First-principles data

Within optB86b-vdW, LiSbO3 in R-3, rhombohedral is found to have an average volume per atom of 11.5 Å³ per atom. Measurements on LiSbO3 (Pnna) find a volume of 10.78 Å³/atom (diffraction).
Within DFT-r2SCAN, BaZrO3 in Pnma is found to have a magnetic moment per atom of 0.00 μB per atom.
Ne2Tl2Ca7O8 in P-3m1, trigonal was studied in r²SCAN+rVV10, where its formation energy equals -2.53 eV per atom.
Within DFT-HSE06, CsZn3ScTe5 in R3m, rhombohedral is found to have a calculated minimum direct band gap of 2.00 eV.